Calculated properties

formula & space group & system & theory & remark & result & observed \\
\hline
zircon-type praseodymium orthovanadate & - & - & DFT-r2SCAN & 4f levels left out & computed band gap 3.39 eV & band gap = 3.06 eV (optical absorption) \\
VMo2O6 & No. 136 & - & time-dependent r2SCAN & - & energy of the dominant peak in the electron energy-loss spectrum from time-dependent DFT 28.0 eV & - \\
Nb3Rh7 & No. 12 & - & DFT-r2SCAN & - & density 11.22 g/cm^3; energy relative to competing phases 16 meV atom⁻¹; cohesive energy 6.28 eV per atom; DOS at the Fermi level 0.69 per eV per atom & - \\
Mg2CoIr5B2 & No. 127 & - & DFT-r2SCAN & - & density 14.16 g/cm^3; energy relative to competing phases -34 meV atom⁻¹; cohesive energy 6.05 eV per atom; DOS at the Fermi level 0.35 per eV per atom & - \\
IrVO5 & No. 15 & - & r2SCAN+U & - & compression modulus 66 GPa & - \\
VBO4 & No. 82 & - & DD-r2SCANH & - & computed band gap 5.93 eV & - \\
W2GaC & No. 194 & - & r2SCAN, intrinsic part, bands filled at 300 K & - & r²SCAN intrinsic SHC for a spin current polarized along its flow direction 12 ħ/e S/cm; spin Hall conductivity (r2SCAN) -477 ħ/e S/cm & - \\
lanthanum titanium oxynitride (LaTiO2N) & No. 24 & (1 1 2) surface plane & DFT-r2SCAN & - & surface energy σ 1.35 J/m^2 & - \\
Ca2Mn3O8 & No. 12 & temperature: 300 & Boltzmann equation in PET-OMat, on a structure that the potential relaxed and DFT didn't & without scattering by spins & MLIP-BTE κ_l ∥ b at 300 K 15.01 W/(m·K); c-axis phonon thermal conductivity κ_ph at T = 300 K (Boltzmann transport equation, MLFF) 16.00 W/(m·K) & - \\
DyAlCO & No. 186 & - & DFT-r2SCAN & 4f moments left out & magnetization M 0.00 μB per atom & - \\
ScCoGa3 & Pm-3m & - & DFT-r2SCAN & - & largest atom-resolved magnetic moment 0.86 Bohr magnetons; saturation magnetisation μ_0M_s 0.05 T; abs((N_↑ − N_↓)/(N_↑ + N_↓)) at E_F 7 %; magnetic energy difference ΔE = E_other − E_FM (lowest-energy other order) -6 meV per magnetic atom & - \\
Ga2AlN3 & No. 44 & - & phonons at Γ and the response to a field (r2SCAN) & - & ε_s (AMSET input) 9.2; effective polar phonon frequency in energy units 95 meV & - \\